PET-OMAD-S+D3(BJ) (machine-learned potential) predicts that orthorhombic MoW2Si6 [C222] (+0.5% biaxial strain in the (001) plane) has a lowest optical-branch frequency at the BZ center (negative for an imaginary mode) of 150.7 cm^-1.
PET-MAD-S 1.6 (machine-learned potential) gives La2TiN2S2 [P-6m2] a second-order elastic constant C44 of 9.38 GPa and a polycrystalline Poisson's ratio ν (Hill average) of 0.374.
DFT (PBE) predicts that CsLaSeTe [Pmm2] has an electron effective mass of 0.61 m0.
LAK gives trigonal Bi2SbS3 [P-3m1] (remark: doubtful) a DOS at EF of 0.497 states/eV per atom.
DFT (PBE) gives cubic TiSnSr2O6 [Fm-3m] (at 15 GPa) a hole effective mass (harmonic mean over directions) of 1.079 m0.
PBE+D3(BJ) predicts that BiTe [P-3m1] (+1.6% biaxial strain in the (0001) plane) has a strain energy of 3.489 meV atom⁻¹ and an average in-plane stress (σxx + σyy)/2 (tensile > 0) of 0.999 GPa.
DFT (PBEsol) predicts that a sheet of TiZrSe4 has a nearest-neighbor distance averaged over all atoms of 2.575 angstrom, a vertical distance between the top and bottom atoms of 3.184 angstrom, a unit cell dimension a of 3.605 angstrom, a length of lattice vector b of 6.248 angstrom and a Ti-site bond length averaged over the 6 nearest neighbours of 2.560 angstrom.
SevenNet-l3i5 (machine-learned potential) predicts that GeSb2O6 [R3] has a second-order elastic constant C44 of 29.80 GPa, a polycrystalline Poisson's ratio ν (Hill average) of 0.298, a longitudinal sound velocity vl (polycrystalline) of 4.323 km s⁻¹, a shear sound speed (polycrystalline) of 2.317 km s⁻¹ and an elastic Debye temperature θD of 320.4 K.
DFT (PBE) predicts that monoclinic MoReN2O2 [Pc] (at 6 GPa) has a unit cell dimension a of 4.970 angstrom, a length of lattice vector b of 4.752 angstrom, a c-axis length of 5.209 angstrom, a mass density of 9.527 g/cm3, a nearest-neighbor distance averaged over all atoms of 2.008 angstrom and a shortest Mo nearest-neighbour distance of 2.012 angstrom.
PBE+D3 predicts that orthorhombic Al2Ga3P2Sb3 [Imm2] has a lowest optical-branch frequency at the BZ center (negative for an imaginary mode) of 58.31 cm^-1.
PET-OMat-S (machine-learned potential) predicts that monoclinic NiPd4Ti3Si8 [Pm] has a K0 of 141 GPa.
DFT (PBE) gives tetragonal Zr2TiHfSe8 [I-42m] a formation energy of -1.0 eV/atom.
DFT-LDA predicts that CuGa5Se8 [P-42m] (-3.6% uniaxial strain along [110]) has a strain energy of 8.885 meV atom⁻¹ and an applied uniaxial stress (σ > 0 for tension) of -3.608 GPa.
DFT (PBE) predicts that cubic CuRh [Pm-3m] has a K0 of 184 GPa.
DFT (PBEsol) gives tetragonal Al2CdO4 [I-4] (at 4 GPa) an atomic volume of 13 A^3/atom.
r2SCAN meta-GGA gives orthorhombic TiZrPb2O6 [Pmm2] an atomic volume of 14 A^3/atom.
GFN1-xTB (tight binding) predicts that monoclinic GeSi2N4 [Pm] (remark: doubtful) has an electron effective mass of 1.32 m0.
MACE-MPA-0 (machine-learned potential) gives cubic TlCsBr3 [Fm-3m] an atomic volume of 42 A^3/atom.
DFT (PBEsol) predicts that PbGeSi2O8 [C2/m] has an atomic volume of 10 A^3/atom.
When ScLaO3 (Pnma) is measured, the refractive index is 2.15 (film, ellipsometry at 400 nm). DFT (PBE) predicts that trigonal ScLaO3 [P3m1] (on the lattice of LaYO3) has a lowest optical-branch frequency at the BZ center (negative for an imaginary mode) of 111.0 cm^-1, a direction-averaged optical dielectric constant of 4.832, a long-wavelength refractive index n∞ averaged over polarisation directions of 2.198 and an optical anisotropy Δn (ne − no) of -0.040.
SevenNet-l3i5 (machine-learned potential) predicts that tetragonal HfZrSr2O6 [P4mm] (remark: without LO-TO splitting) has a highest-frequency Γ mode without LO–TO splitting of 745 cm^-1.
When Al2O3 (corundum, R-3c) is measured, the highest zone-centre phonon is 751 cm⁻¹ (ceramic, Raman backscattering). DFT (PBEsol) gives theta-Al2O3 (remark: without LO-TO splitting) a highest-frequency Γ mode without LO–TO splitting of 819 cm^-1.
In experiments on unstrained YIr2 (Fd-3m), the volume is 17.75 Å³/atom (diffraction). DFT (PBEsol) predicts that C15 YIr2 [Fd-3m] (-1.5% biaxial strain in the (001) plane) has an atomic volume of 17 A^3/atom.
CHGNet 0.3.0 (machine-learned potential) predicts that orthorhombic CeSi [Pnma] (-3% uniaxial strain along [010]) has a strain energy of 3.466 meV atom⁻¹ and an applied uniaxial stress (σ > 0 for tension) of -1.541 GPa.
DFT (PBEsol) gives orthorhombic Ti2ZrPb3O9 [Pmm2] (-0.75% uniaxial strain along [100]) an atomic volume of 13 A^3/atom.
DFT (PBE) predicts that monoclinic Ti2BiNaO6 [C2/m] (-2% biaxial strain in the (100) plane) has an electron effective mass of 1.58 m0.
PET-OMAD-S (machine-learned potential) predicts that monoclinic PtZrSe2Te2 [P2/m] (remark: doubtful: it includes the strain energy of another functional's geometry) has a formation energy of -0.7 eV/atom.
Experiment gives unstrained HfO2 (P21/c) a highest zone-centre phonon of 773 cm⁻¹ (Raman scattering). MACE-MPA-0+D3(BJ) (machine-learned potential) predicts that anatase HfO2 [I41/amd] (-0.5% biaxial strain in the (001) plane) (remark: without LO-TO splitting) has a highest-frequency Γ mode without LO–TO splitting of 593 cm^-1.
DFT-LDA predicts that TiCoCuNi [P4mm] has a net spin moment of 0.0 μB per atom.
r2SCAN meta-GGA gives trigonal GaInSSe [P-3m1] (+3.6% biaxial strain in the (0001) plane) a calculated VBM–CBM gap of 0.4 eV.
PBE+D3 predicts that cubic GaLi3 [Fm-3m] (on the lattice of Li3Ag) has an electronic DOS in a window of about ±0.2 eV centered on the Fermi energy of 0.381 states/eV per atom and an average vF of 8.377 10⁵ m/s.
r2SCAN+D3(BJ)-ATM gives rhombohedral ZnCl2 [R-3m] (remark: doubtful) a hole effective mass (harmonic mean over directions) of 1.725 m0.